First-principles data

Experiment gives GeSe (Pnma) an electron affinity of 4.27 eV (ionisation energy less the band gap). A 2D sheet of alpha-germanium monoselenide in Pnma (5-layer-thick film) was studied in rev-vdW-DF2, where its electron affinity equals 3.95 eV.

Al4B4N4AsP3 in P-6m2 was studied in MACE-MPA-0+D3(BJ) (machine-learned potential) (remark: doubtful: it relaxed to a cell whose proportions differ from the given one's by over 8%), where its bulk modulus equals 121 GPa.

Within GGA-PBE, neutral V_Zn (next to 3 Se and 1 Te) in Hg3Zn2SeTe4 in Cm (30 atoms per supercell, pure elements as reference) (remark: doubtful: it includes the strain energy of another functional's geometry) is found to have a formation energy of 1.53 eV.

In experiments on Hf3S5Se (alloy, P-3m1), the band gap is 1.73 eV (300 K, optical absorption edge). Within HSE06@PBE, Hf3S5Se in Cm is found to have a theoretical smallest direct gap of 1.750 eV.

A (11-20)-oriented surface of AsP in R3m (12.7 Å thin film) was studied in DFT-LDA (remark: doubtful: it includes the strain energy of another functional's geometry), where its surface energy equals 0.76 J/m2.

In the lab, the (110) surface of Au (Fm-3m) shows a work function of 5.28 eV (fcc, (110) 1x2 reconstructed, (110) face, UPS secondary electron cut-off). Within GGA-PBE, a (110)-oriented surface of fcc gold (13.0 Å thin film) is found to have a work function of 4.97 eV.

CdHg2ZnS4 in Amm2 was studied in GGA-PBEsol, where its lattice constant a equals 4.044 Å, its lattice constant b equals 8.122 Å and its lattice constant c equals 11.51 Å.

Within GGA-PBE, a (10-11)-oriented surface of indium sulphide in R-3c (5.5 Å thin film) is found to have a mean distance to the nearest neighbour of 2.470 Å, a distance between the film's outermost nuclei of 5.074 Å and a shortest distance between two atoms of 2.399 Å.